DFT results

Ni(110), d$_{slab}$ = 6.1 Å by r2SCAN → net magnetic moment 0.8 μB per atom
TeSe$_{2}$O$_{6}$ (P2$_{1}$/c, #14) by HSE06+BSE → median energy of the optical transitions 4.779 eV
Sc2BiSbTe6 (Pm), sheet, 1 layer by r²SCAN+D3(BJ) → cleavage energy 0.4 J/m²
SrYCuSeTe$_{2}$ (Cmcm, #63) by B3LYP → computed band gap 1.8 eV
PdNiCu (I4mm), (110) surface, 9.4 Å film by vdW-DF-cx (remark: doubtful: it includes the strain energy of another functional's geometry) → surface energy 2.4 J/m²
LaRhAgGa$_{2}$(100) (P4/nmm, #129), d$_{slab}$ = 8.6 Å by r2SCAN → mean distance to the nearest neighbour 2.623 Å, distance between the film's outermost nuclei 7.319 Å, shortest distance between two atoms 2.442 Å
TaNb$_{2}$Rh$_{3}$ (P4/mmm, #123) by optB88-vdW → density of states within about 0.4 eV of the Fermi level 0.816 states/eV per atom
MgPbSe$_{2}$ (C2/m, #12) by HSE06 → shortest distance between two atoms 2.697 Å
V$_{2}$Mo$_{13}$(001) (P$\bar{1}$, #2), d$_{slab}$ = 12.7 Å by PBEsol → density of states within about 0.2 eV of the Fermi level 0.788 states/eV per atom
TiVAl$_{2}$ (I4/mmm, #139), Ti$_\text{V}^{0}$, calculated in a cell of 36 atoms by SCAN+rVV10 → density of states within about 0.4 eV of the Fermi level 0.634 states/eV per atom
Ru$_{3}$IrS$_{8}$ (R$\bar{3}$, #148) by r2SCAN → density of states within about 0.4 eV of the Fermi level 0.345 states/eV per atom, energy of mixing from IrS2 and RuS2 in the Pa-3 structure 1.351 meV/atom
D019 Ti$_{3}$Sn (P6$_{3}$/mmc, #194), Li$_\text{Sn}$, substituted fraction x = 1/6 by PBEsol → density of states within about 0.4 eV of the Fermi level 1.172 states/eV per atom
In2Al6As6BiSb (Cm) by PBEsol → formation energy -0.2 eV per atom
Mo10Si5P (C2), neutral Mo vacancy (15-fold site), 32-atom cell by r²SCAN+D3(BJ)-ATM → density of states within about 0.4 eV of the Fermi level 0.598 states/eV per atom
Pd$_{3}$Ge$_{4}$ (R$\bar{3}$m, #166), Zn$_\text{Pd}$ (next to 7 Ge and 1 Pd), substituted fraction x = 1/12 by HISS → density of states within about 0.4 eV of the Fermi level 0.298 states/eV per atom
anti-PbCl2-type Cs$_{2}$S(110), d$_{slab}$ = 13.5 Å by r2SCAN → computed smallest direct gap 2.052 eV
MoPt (Pmma, #51) by PBEsol → lattice constant a 4.455 Å, lattice constant b 2.718 Å, lattice constant c 4.913 Å, density 16.25 g/cm³, mean distance to the nearest neighbour 2.718 Å, shortest distance between two atoms 2.718 Å [experiment: a = 4.475, b = 2.729, c = 4.914 Å (on the paper's own axes); MoPt (phase not stated): density 15.7 g/cm³ (approximate)]
MgBe2P2 (P-3m1), (11-20) surface, 10.9 Å film by HSEsol → electron affinity 3.6 eV
Sn$_{2}$HfF$_{8}$, v$_\text{Sn}^{0}$ in a sheet, calculated in a cell of 33 atoms by r²SCAN+D3(BJ) → ionization potential 7.4 eV
PdAu$_{3}$ (Pmm2, #25), H$_\text{i}^{0}$, calculated in a cell of 32 atoms by LDA → density of states within about 0.4 eV of the Fermi level 0.344 states/eV per atom
KHI$_{2}$ (I4/mcm, #140) by LDA → lowest optical phonon at the zone centre (negative if imaginary) 24.72 cm⁻¹
ordered Hg$_{0.875}$Zn$_{0.125}$Te (Amm2, #38) by HSE06 → computed gap between filled and empty levels 0.136 eV
In$_{2}$GaTeSe$_{2}$ (Cm, #8), atomically thin sheet, 2-layer slab by r²SCAN+D3(BJ) (remark: doubtful) → ionization potential 5.2 eV
Fe$_{3}$Pt$_{2}$Ni (P4/mmm, #123) by r2SCAN → density of states within about 0.2 eV of the Fermi level 0.686 states/eV per atom, spin polarisation near the Fermi level -59.53 %, largest spin moment on one atom 3.248 μB
Co$_{3}$Ni$_{8}$(100) (C2/m, #12), d$_{slab}$ = 11.3 Å by HSE06 → net magnetic moment 1.1 μB per atom
PbZnCd$_{2}$SSe$_{3}$ (Pm, #6) by r2SCAN (remark: doubtful: the cell and its end members may not have kept one structure) → energy of mixing from PbCd3SSe3 and PbZn3SSe3 in the Pmm2 structure -2.872 meV/atom
ordered GaP$_{0.8}$Sb$_{0.2}$ (I$\bar{4}$, #82) by PBEsol → formation energy -0.3 eV per atom
KAgRuCl6 (P312), neutral He interstitial, 27-atom cell by r2SCAN → largest shift of a host atom 0.082 Å
MgScCo$_{4}$B$_{4}$ (P4/mmm, #123), B$_\text{Co}^{0}$, calculated in a cell of 40 atoms by r2SCAN → mean outward shift of the defect site's first shell of neighbours -0.025 Å, largest shift of a host atom 0.075 Å
CuSiO$_{3}$ (Pmma, #51) by evGW0@r²SCAN (remark: not the ground state; doubtful) → computed widest gap near the Fermi level 5.671 eV [experiment: CuSiO3 (dehydrated dioptase, R-3): band gap 3.52 eV (powder, 300 K, UV-VIS reflectance)]
Ru$_{2}$O$_{5}$(001) (C2/m, #12), d$_{slab}$ = 9.7 Å by WC → work function 6.3 eV
RuO2 (P42/mnm) by PBEsol → density of states within about 0.4 eV of the Fermi level 0.683 states/eV per atom